Benchmark for baddeleyite-type TiO2 (P21/c)

### Density
| source | value | notes |
|---|---|---|
| LDA | 4.78 g/cm³ | calculated |
| r²SCANh | 4.61 g/cm³ | calculated |
| r²SCAN+rVV10 | 4.61 g/cm³ | calculated |
| PBE | 4.435 g/cm³ | calculated |
| HSE06+D3 | 4.74 g/cm³ | calculated |
| r²SCAN | 4.57 g/cm³ | calculated |
| HSE06 | 4.61 g/cm³ | calculated |
| PBEsol | 4.624 g/cm³ | calculated |
| experiment | 4.72 g/cm³ | akaogiite |

### Bulk modulus
| source | value | notes |
|---|---|---|
| HSE06 | 175.2 GPa | calculated |
| r²SCAN | 186 GPa | calculated |
| PET-OMat-S (machine-learned potential) | 142.6 GPa | calculated |
| r²SCAN+rVV10 | 201 GPa | calculated |
| PET-OMAD-S (machine-learned potential) | 199.1 GPa | calculated |
| PBEsol | 196.9 GPa | calculated |
| PBE | 122.1 GPa | calculated |
| experiment | 290 GPa | powder, high-pressure X-ray diffraction |
| experiment | 304 GPa | powder, X-ray diffraction at 15-42 GPa |

### Volume
| source | value | notes |
|---|---|---|
| r²SCANh | 9.586 Å³/atom | calculated |
| HSE06+D3 | 9.32 Å³/atom | calculated |
| r²SCAN+D3(BJ)-ATM | 9.599 Å³/atom | calculated |
| PBE | 9.966 Å³/atom | calculated |
| PET-MAD-S 1.6 (machine-learned potential) | 9.829 Å³/atom | calculated |
| HSE06 | 9.59 Å³/atom | calculated |
| PET-OMat-S (machine-learned potential) | 9.972 Å³/atom | calculated |
| LDA+U | 9.524 Å³/atom | calculated |
| PBEsol | 9.559 Å³/atom | calculated |
| PET-OMat-S+D3(BJ) (machine-learned potential) | 9.714 Å³/atom | calculated |
| LDA | 9.282 Å³/atom | calculated |
| MACE-MPA-0+D3(BJ) (machine-learned potential) | 9.677 Å³/atom | calculated |
| r²SCAN | 9.673 Å³/atom | calculated |
| SevenNet-0 (machine-learned potential) | 9.923 Å³/atom | calculated |
| experiment | 8.68 Å³/atom | diffraction |